DFT (PBE) gives layered perovskite K$_{2}$MgF$_{4}$ an E$_{form}$ of -3.1 eV/atom.

PET-OMat-S (machine-learned potential) gives InAlN$_{2}$ [R3m] a cell volume per atom of 13 Å^3/atom.

MACE-MPA-0 (machine-learned potential) predicts that Zr3Si3N8 [R3] (-4.5% biaxial strain in the (0001) plane, other dimensions held) has a total energy per atom referenced to zero strain of 54.80 meV atom⁻¹ and an average in-plane stress (tensile positive) of -18.94 GPa.

HSE06@PBE gives MoO$_{2}$Br$_{2}$ [Cc] (strained +1.5% in shear between [001] and [010]) a calculated smallest valence-to-conduction band gap at the same k-point of 2.313 eV.

DFT (PBEsol) predicts that KLaRu2O6 [Amm2] has a cell volume per atom of 12 Å^3/atom.

DFT (PBEsol) gives In$_{2}$ScGaO$_{6}$ [P$\bar{6}$m2] an arithmetic mean of the Voigt and Reuss shear moduli of 67.27 GPa, a Hill-averaged Young's modulus of 178.8 GPa, a C$_{11}$ of 267.9 GPa, a C$_{12}$ of 160.4 GPa and a C$_{13}$ of 113.8 GPa.

DFT (PBEsol) gives CaF$_{2}$ [Pnma] (-3% uniaxial strain parallel to [010]) a hole effective mass m$_{h}$* harmonically averaged over directions of 2.147 m0, a total energy per atom referenced to zero strain of 3.883 meV atom⁻¹ and an axial stress under uniaxial loading (tensile positive) of -3.059 GPa.

MACE-MPA-0 (machine-learned potential) predicts that PdAuSn$_{8}$ [C222] (+1.5% uniaxial strain parallel to [010]) has a cell volume per atom of 25 Å^3/atom.

DFT (PBEsol) predicts that Ta$_{2}$VC$_{3}$ [C2/c] (strained +2.25% in shear between [100] and [010]) has a density of states within about 0.4 eV of the Fermi energy of 0.436 states/eV per atom, a total energy per atom referenced to zero strain of 3.309 meV atom⁻¹ and a σ$_{shear}$ of 4.584 GPa.

DFT-LDA predicts that SiSSe [P3m1] has a bulk modulus B$_{0}$ of 46 GPa.

PBEsol+SOC predicts that Pb$_{3}$SSe$_{2}$ [P$\bar{3}$m1] has a density of states within about 0.2 eV of the Fermi energy of 0.369 states/eV per atom.

DFT-LDA gives Au$_{3}$Ge [Fm$\bar{3}$m] (P = 15 GPa) a density of states within about 0.2 eV of the Fermi energy of 0.159 states/eV per atom and a Fermi velocity averaged over the Fermi surface of 13.23 10⁵ m/s.

DFT-LDA gives MoTiBa₂O₆ [Fm3̄m] (remark: doubtful: it includes the strain energy of another functional's geometry) an E$_{form}$ of -3.1 eV/atom.

revPBE predicts that AuCuSn$_{8}$ [C222] (+1% uniaxial strain parallel to [010]) has a density of states within about 0.2 eV of the Fermi energy of 0.455 states/eV per atom.

DFT (PBEsol) predicts that GaAl2Sb3 [Imm2] has a ΔE relative to the Cm configuration of 0.164 meV atom⁻¹.

WC predicts that In$_{2}$Ga$_{3}$PSb$_{4}$ [R3m] ((10$\bar{1}$0) biaxial strain, ε$_{∥}$ = -3%, ε$_{⊥}$ = 0) (remark: doubtful: the k-mesh, or the interpolation on it, may be too coarse) has a density of states within about 0.2 eV of the Fermi energy of 0.075 states/eV per atom.

PBE+D3(BJ) gives Cd5ZnS6 [R3] a calculated bandgap energy of 1.3 eV.

PBE+D3(BJ) gives PbSiP2 [P3m1] (at 8 GPa) a length of lattice vector a of 3.511 Å, a lattice parameter c of 7.956 Å, a ρ$_{calc}$ of 5.811 g cm⁻³, a mean nearest-neighbour distance of 2.304 Å, a d$_{min}$(P–first shell) of 2.169 Å and a distance from phosphorus to the furthest atom in its first coordination sphere of 2.249 Å.

DFT (PBEsol) gives InGaAlN$_{3}$ [P3m1] a C$_{13}$ of 98.61 GPa, a C$_{33}$ of 337.8 GPa, a C$_{44}$ of 65.17 GPa, a Hill-averaged Poisson ratio of 0.293, an estimated Vickers hardness (empirical correlation) of 12.24 GPa and a speed of sound (longitudinal, polycrystalline) of 6.989 km/s.

DFT (PBE) predicts that Co$_{3}$Ni$_{3}$Cd$_{2}$N$_{2}$ [Pmmm] (+4.5% axial strain along [100] at fixed cross-section) has a density of states within about 0.2 eV of the Fermi energy of 0.873 states/eV per atom, a spin polarisation near the Fermi level of -56.13 % and a largest local magnetic moment (spin contribution) of 1.175 Bohr magnetons.

DFT (r2SCAN) predicts that RuGe [Pm$\bar{3}$m] has a cell volume per atom of 14 Å^3/atom.

DFT (PBEsol) gives InGaAl2O6 [R3] (-3.6% biaxial strain in the (10-10) plane) (remark: doubtful) a hole effective mass m$_{h}$* harmonically averaged over directions of 1.545 m0.

DFT (PBEsol) predicts that LiAgTa$_{2}$O$_{6}$ [R3] (-1% isotropic strain within the (0001) plane) has a total energy per atom referenced to zero strain of 1.860 meV atom⁻¹ and an average in-plane stress (tensile positive) of -2.328 GPa.

HSE06@PBE gives In$_{2}$GaAlS$_{6}$ [Cm] a calculated bandgap energy of 2.3 eV.

PBE+D4 gives Al$_{2}$PAs [R3m] (-1.5% uniaxial strain parallel to [1$\bar{1}$00]) a cell volume per atom of 21 Å^3/atom.

Experimentally, TiAl (P4/mmm) has a formation enthalpy of -72.7 kJ/mol. DFT (PBEsol) predicts that γ-TiAl [P4/mmm] has an E$_{form}$ of -0.4 eV/atom.

DFT (PBE) gives NaAg4Cl5 [C2/m] an E$_{form}$ of -0.7 eV/atom.

When unstrained TiN (Fm-3m) is measured, the volume is 9.49 Å³/atom (diffraction). GFN1-xTB (tight binding) predicts that TiN [P6$_{3}$/mmc] (+1% uniaxial strain parallel to [11$\bar{2}$0]) has a cell volume per atom of 10 Å^3/atom.

Experiment gives GaAlO3 (alloy, R-3c) a band gap of 6.45 eV (film, XPS energy-loss onset). HSE06@PBE predicts that GaAlO$_{3}$ [R3c] has a calculated smallest valence-to-conduction band gap at the same k-point of 5.434 eV.

AM05 gives Co2NiCu [R3m] (+2.4% biaxial strain in the (10-10) plane, other dimensions held) a magnetization M of 0.9 μB/atom.

RPBE gives TiCrN [P3m1] a cell volume per atom of 11 Å^3/atom.

When BaTiO3 (P4mm) is measured, the band gap is 3.2 eV. MS2 gives tetragonal perovskite BaTiO$_{3}$ a calculated bandgap energy of 2.2 eV.